Computed values

At the DFT-PBEsol level, GaAlNP (P3m1) ([11-20] axis strained uniaxially by +2.4%) (remark: without LO-TO splitting) shows a top zone-centre optical mode of 663 cm^-1.
According to SevenNet-l3i5 (machine-learned potential), TaNbSe5 (P2/m) (remark: without LO-TO splitting) has a top zone-centre optical mode of 258 cm^-1.
According to PBE+D3(BJ), ordered Sn0.5Ge0.5O2 (I-4m2) ([001] axis strained uniaxially by +1.2%) (remark: without LO-TO splitting) has a top zone-centre optical mode of 757 cm^-1.
According to DFT-PBE, Cd2AsCl (R3m) ((0001) in-plane biaxial strain of +2.4%) (remark: without LO-TO splitting) has a top zone-centre optical mode of 203 cm^-1.
At the PET-OMAD-S (machine-learned potential) level, GaB3P4 (P-43m) (remark: without LO-TO splitting) shows a top zone-centre optical mode of 701 cm^-1.
At the GFN1-xTB (tight binding) level, ordered W0.25Mo0.75S2 (P-6m2) (remark: doubtful: it relaxed to a cell whose proportions differ from the given one's by over 8%; without LO-TO splitting) shows a top zone-centre optical mode of 443 cm^-1.
At the PET-MAD-S 1.6 (machine-learned potential) level, NaNO2 (sodium nitrite) (Imm2) (+1.5% shear, axes [001] and [100]) (remark: without LO-TO splitting) shows a top zone-centre optical mode of 1329 cm^-1. In experiments on unstrained NaNO2 (Imm2), the highest zone-centre phonon is 1327 cm⁻¹ (powder, Raman).
According to PBEsol+D3, CuInSe2 (P-4m2) (-1% biaxial strain in the (001) plane) (remark: without LO-TO splitting) has a top zone-centre optical mode of 223 cm^-1. As measured, unstrained CuInSe2 (I-42d) has a highest zone-centre phonon of 212 cm⁻¹ (unpolarised far-infrared reflectivity).
At the PET-OMat-S (machine-learned potential) level, AlGa2N3 (Imm2) (biaxially strained by +1.5% in the (001) plane, cell otherwise fixed) (remark: without LO-TO splitting) shows a top zone-centre optical mode of 657 cm^-1.
According to DFT-PBE, YCuOTe (Pmm2) (remark: without LO-TO splitting) has a top zone-centre optical mode of 416 cm^-1.
At the DFT-PBE level, ordered Ga0.5Al0.5P (P-4m2) (under uniaxial strain of +1.5% in the [100] direction, other dimensions fixed) (remark: without LO-TO splitting) shows a top zone-centre optical mode of 419 cm^-1.
According to PBEsol+D3(BJ)-ATM, zinc-blende mercury selenide (biaxially strained by +2.4% in the (111) plane, cell otherwise fixed) (remark: without LO-TO splitting) has a top zone-centre optical mode of 120 cm^-1. Measurements on unstrained HgSe (F-43m) find a highest zone-centre phonon of 132 cm⁻¹ (far-infrared reflectivity).